First-principles data

r2SCAN+rVV10 shifted to the HSE06 gap predicts that Br6 In2 K3 Na1 in C2/m, #12 has an onset of direct absorption at 1 per μm of 3.74 eV, a theoretical onset above band gap of 0.17 eV, an onset of direct absorption at 10 per μm of 4.15 eV, a direct absorption at 589 nm of 0.00 per μm and an efficiency of an ideal solar cell 0.5 μm thick by direct absorption of 0.4 %.

r2SCAN+rVV10 gives Bi12 In1 Rh4 in Im-3, #204 a colour CIELAB (L*) of 83, a colour CIELAB (a*) of -2, a colour CIELAB (b*) of 1 and a colour CIELAB (C*) of 2.

DFT-r2SCAN gives Co1 Ir1 Ta1 in P6_3/mmc, #194 a quadrupole coupling size (Co) of 73.1 MHz and a highest NQR line (Co) of 15.7 MHz.

r2SCAN+rVV10 gives Cs1 Eu1 S2 in P6_3/mmc, #194 a theoretical band gap of 0.0 eV.

DFT-r2SCAN gives C1 O1 Sn2 Ti4 in P-3m1, #164 a shear modulus of 74.5 GPa, a Young's modulus of 190 GPa, a Poisson ratio of 0.27, a density of 6.42 g/cm³, a hydrostatic bulk modulus of 140 GPa and a universal anisotropy index of 0.23.

r2SCAN+rVV10 predicts that SrSnSe2 in P21/m has a mean electron effective mass of 0.28 m_e.

r2SCAN shifted to the HSE06 gap predicts that La2 O6 Te1 in P321, #150 has an onset of direct absorption at 1 per μm of 5.35 eV, a theoretical onset above band gap of 0.62 eV, an onset of direct absorption at 10 per μm of 5.85 eV, a direct absorption at 589 nm of 0.00 per μm and an efficiency of an ideal solar cell 0.5 μm thick by direct absorption of 0.0 %.

DFT-r2SCAN gives ScMgZnAl in F-43m an electrons per atom (filled shells, Sc 3d) of 2.3, a band centre from the Fermi level (filled shells, Sc 3d) of -2.10 eV, an electrons per atom (filled shells, Zn 3d) of 10, a band centre from the Fermi level (filled shells, Zn 3d) of -7.78 eV, an electrons per atom (filled shells, Al 3p) of 3.2 and a band centre from the Fermi level (filled shells, Al 3p) of -2.83 eV.

DFT-r2SCAN gives Pa2 Pb2 S7 in Imm2, #44 a mean Bader charge (Pb) of 1.10 e, a mean Bader charge (Pa) of 2.35 e and a mean Bader charge (S) of -0.99 e.

r2SCAN+U gives Br3 Ce2 N1 in I4_1/a, #88 an electron density of states mass of 21 m_e, an effective density of conduction states at 300 K of 2.5e+21 per cm³, a distance to the next conduction band of its spin of 0.00 eV, a hole density of states mass of 34 m_e, an effective density of valence states at 300 K of 5.1e+21 per cm³ and a distance to the next valence band of its spin of 0.00 eV.

r2SCAN+U predicts that K2MgPu3O12 in P-1 has a mean Bader charge (K) of 0.92 e, a mean Bader charge (Mg) of 1.78 e, a mean Bader charge (Pu) of 2.78 e and a mean Bader charge (O) of -1.00 e.

DFT-r2SCAN predicts that Sn1 Ti6 Zn1 in P-6m2, #187 has a magnetisation of 0.006 T and a spin polarisation at Fermi level of 4 %.

DFT-r2SCAN predicts that Fe1 I1 K2 O6 in Fm-3m, #225 has a largest spin moment within a sphere of 3.86 μB.

DFT-r2SCAN predicts that Ba4 Ca1 Ir3 O12 in C2/m, #12 has a volume of 15 Å³/atom.

DFT-r2SCAN predicts that Nb7 Ru1 in I4/mmm, #139 has a reflectance (450 nm) of 60 %, a reflectance (550 nm) of 63 %, a reflectance (633 nm) of 64 % and a reflectance (650 nm) of 64 %.

r2SCAN + SOC gives La2ScInO6 in P21/c a valence spin splitting of 0.00 meV, a valence spin splitting coefficient α of 0.00 eV Å, a conduction spin splitting of 0.00 meV and a conduction spin splitting coefficient α of 0.00 eV Å.

r2SCAN+rVV10 predicts that Cs2Sc2ZrSe6 in C2/m has a hole mass (along a) of 0.37 m_e, a hole mass (along b) of 0.39 m_e and a hole mass (normal to the ab plane) of 26 m_e.

DFT-r2SCAN gives Be1 Li4 N2 in R-3m, #166 a formation energy of -0.7 eV/atom.

r2SCAN+U gives Ni1 O8 S2 Sn1 in C2/m, #12 a nearest neighbours (S–O) of 1.45 Å, a nearest neighbours (Ni–O) of 2.01 Å and a nearest neighbours (Sn–O) of 2.55 Å.

DFT-r2SCAN gives MgNi4Sb in F-43m a states at Fermi level with spin-orbit coupling of 0.83 per eV per atom.

DFT-r2SCAN predicts that Ni1 Sc3 Zn2 in Cmmm, #65 has an elastic constant (C11) of 162 GPa, an elastic constant (C12) of 36.3 GPa, an elastic constant (C13) of 69.7 GPa, an elastic constant (C22) of 169 GPa, an elastic constant (C23) of 72.7 GPa and an elastic constant (C33) of 134 GPa.

r2SCAN+rVV10 gives Co1 Y1 in R-3m, #166 a states at the Fermi level per eV per atom of its element (Y 4d) of 0.66 and a states at the Fermi level per eV per atom of its element (Co 3d) of 0.32.

r2SCAN+U gives Cd1 F11 Np2 in Ibam, #72 a site moments (Np) of 2.19 μB.

DFT-HSE06 predicts that Sr2YIrO6 in P21/c has a hole mass in the heaviest direction of 9.0 m_e, a hole density of states mass of 6.9 m_e and an effective density of valence states at 300 K of 4.5e+20 per cm³.

DFT-r2SCAN predicts that Nb3 Se4 in P6_3/m, #176 has a wavelength (dip in reflectance) of 730 nm and a reflectance (dip in reflectance) of 39 %.

DFT-r2SCAN gives Y2Ga3Al3 in R-3m a mean Bader basin volume (Y) of 15.9 Å³, a mean Bader basin volume (Ga) of 21.6 Å³ and a mean Bader basin volume (Al) of 19.3 Å³.

DFT-r2SCAN predicts that B2 Ba1 O6 Sc1 in C2/c, #15 has an other spins edge below the valence band top of 0.26 eV and an other spins edge above the conduction band bottom of 5.21 eV.

DFT-r2SCAN gives Au1 Bi1 C1 Sc4 in Cmcm, #63 an interband ε2 (3 eV) of 13 and an interband ε2 (5 eV) of 8.2.

r2SCAN+rVV10 predicts that Pt1 Sn1 Te4 in P2/m, #10 has a states at the Fermi level of 0.23 per eV per atom.

DFT-r2SCAN gives GdHfF7 in P21 a quadrupole coupling size (Hf) of 356 MHz and a highest NQR line (Hf) of 70.5 MHz.

r2SCAN+rVV10 gives CsNpBr6 in C2/c a sizes of spin moments (with spin-orbit coupling, Np) of 2.17 μB and a net spin moment (with spin-orbit coupling) of 1.91 μB per formula unit.

GW (G0W0@r2SCAN) gives wurtzite-derived beta-CuGaO2 a theoretical least direct gap of 1.29 eV, a quasiparticle weight at valence top of 0.58, a quasiparticle weight at conduction bottom of 0.66, a theoretical band gap with spin-orbit coupling of 1.16 eV and a theoretical least direct gap with spin-orbit coupling of 1.23 eV. Measurements on it find a band gap of 1.47 eV (powder, diffuse reflectance absorption edge).